According to DFT-r2SCAN, Sn4STe3 (C2/m) has a volume per atom of 30.2 Å3/atom.
At the TM level, Zn2LaMg2 (I4/mmm) (under biaxial strain of -2% in the (110) plane) shows a volume per atom of 21.7 Å3/atom.
According to DSH+SOC, Lu3Se2SF3 (R32) has a calculated minimum direct band gap of 2.964 eV.
At the r2SCAN+D3(BJ)-ATM level, PtAgKF6 (P312) (at the lattice parameters of RbAgPtF6) shows a calculated minimum direct band gap of 2.712 eV.
According to vdW-DF-cx, Ta2MoIr (P4/mmm) (on the lattice of Ta2MoCo) has a density of states within about 0.2 eV of the Fermi energy of 0.603 states/eV per atom and a mean magnitude of the group velocity on the Fermi surface of 4.915 10⁵ m/s.
According to DFT-PBEsol, GaPbTi2Zr2 (I4mm) has a density of states within about 0.2 eV of the Fermi energy of 1.143 states/eV per atom, a spin polarization around the Fermi energy of -3.09 %, a G_VRH of 50.11 GPa, a VRH Young's modulus of 130.4 GPa, a stiffness matrix element C11 of 134.2 GPa and a stiffness matrix element C12 of 84.48 GPa.
Experimentally, BaSi2 (Pnma) at ambient pressure has a longitudinal speed of sound of 4.1 km/s (measured sound velocity). At the DFT-PBEsol level, EuGe2-type BaSi2 (1 GPa) shows a stiffness matrix element C13 of 38.23 GPa, a stiffness matrix element C33 of 83.85 GPa, a stiffness matrix element C44 of 57.08 GPa, a Poisson's ratio from the Hill-averaged bulk and shear moduli of 0.227, a longitudinal sound speed in the polycrystalline material of 5.144 km/s and an aggregate shear-wave velocity VS of 3.056 km/s.
At the vdW-DF2 level, Pd2InAu (P4/mmm) shows a lowest zone-centre optic mode frequency (negative when imaginary) of 75.04 cm⁻¹.
According to DFT-HSE06, SnSc2Mg (P4/mmm) has a lowest zone-centre optic mode frequency (negative when imaginary) of 143.7 cm⁻¹.
According to DFT-PBEsol, Li8PoTe3 (Pm-3m) has a static dielectric constant κ of 8.6.
According to MACE-MPA-0 (machine-learned potential), LaZnPO (R-3m) (-4.5% uniaxial strain along [11-20]) has a lowest zone-centre optic mode frequency (negative when imaginary) of 74.65 cm⁻¹.
When CuBa2TeO6 (I4/m) is measured, the volume is 13.50 Å³/atom (diffraction). At the DFT-r2SCAN level, CuBa2TeO6 (I4/mmm) shows a volume per atom of 13.6 Å3/atom.
At the SOGGA level, Ba2HgP2 (I4/mmm) (remark: without LO-TO splitting) shows a top zone-centre optical mode of 341 cm⁻¹.
According to DFT-r2SCAN, CdSrK2Cl6 (Fm-3m) has an electron band mass of 0.41 mₑ.
According to DFT-r2SCAN, AlGa2Mn3 (Cmmm) (+4.5% shear deformation between [010] and [001]) has a net magnetization of 1.39 μ_B/atom.
At the MACE-MPA-0 (machine-learned potential) level, MgZrNi4 (F-43m) shows a G_VRH of 73.13 GPa, a VRH Young's modulus of 189.3 GPa, a stiffness matrix element C11 of 230.2 GPa, a stiffness matrix element C12 of 115.4 GPa, a stiffness matrix element C44 of 85.98 GPa and a Poisson's ratio from the Hill-averaged bulk and shear moduli of 0.295.
According to DFT-PBEsol, CoRuHfP2 (I-4m2) has a bulk modulus B0 of 232 GPa.
At the AM05 level, Sc3YO6 (R-3) shows a calculated minimum direct band gap of 4.077 eV.
According to DFT-PBEsol, GaIn4PAs4 (R3m) (under biaxial strain of +4.5% in the (0001) plane) has a volume per atom of 28.2 Å3/atom.
At the DFT-PBEsol level, Pt2YLa (Amm2) shows a ρ(300 K) of 17.7 μΩ cm.
At the SevenNet-0 (machine-learned potential) level, Pd2LaCaAs2 (P-3m1) shows a lowest zone-centre optic mode frequency (negative when imaginary) of 55.25 cm⁻¹.
At the PET-MAD-S 1.6 (machine-learned potential) level, Pd2B (Pnnm) (-3.6% biaxial strain in the (100) plane) (remark: without LO-TO splitting) shows a top zone-centre optical mode of 616 cm⁻¹.
At the DFT-PBEsol level, Y2RhAuAl4 (Amm2) shows a bulk modulus B0 of 101 GPa.
At the HSE06+D3(BJ) level, TeSePtS6 (Cm) shows a formation energy from the elements of -0.06 eV per atom.
According to DFT-r2SCAN, Mg3ScAg4 (P4/mmm) has a volume per atom of 18.6 Å3/atom.
According to DFT-HSE06, ZnCdMg6Te8 (P4/mmm) (remark: doubtful) has a density of states within about 0.4 eV of the Fermi energy of 0.200 states/eV per atom.
At the HSEsol level, Cu2Hf (P6/mmm) (under biaxial strain of +2.25% in the (0001) plane) shows a density of states within about 0.2 eV of the Fermi energy of 0.429 states/eV per atom, a mean magnitude of the group velocity on the Fermi surface of 5.359 10⁵ m/s and a mean in-plane stress (negative in compression) of 6.367 GPa.
At the DFT-r2SCAN level, Sn3HfS5Se3 (R3m) shows a hole effective mass mh* harmonically averaged over directions of 0.509 mₑ.
At the revPBE0 level, SnBr2I2 (C2/c) (at 1.5 GPa) shows a calculated minimum direct band gap of 3.627 eV.
At the WC+SOC level, Hf2RuZn (Fm-3m) shows a density of states within about 0.2 eV of the Fermi energy of 0.584 states/eV per atom and a mean magnitude of the group velocity on the Fermi surface of 3.786 10⁵ m/s.
According to DFT-PBEsol, Au3Ti (I4/mmm) has a phonon contribution to the basal-plane electrical resistivity at 300 K of 32.69 μΩ cm, a ρc (phonon-limited, 300 K) of 45.31 μΩ cm, a λ of 0.504 and a mean free path of electrons at 300 K of 3.708 nm.
At the r2SCAN+D3(BJ) level, MgSc2SnN4 (I-42m) shows a hole effective mass mh* harmonically averaged over directions of 1.622 mₑ.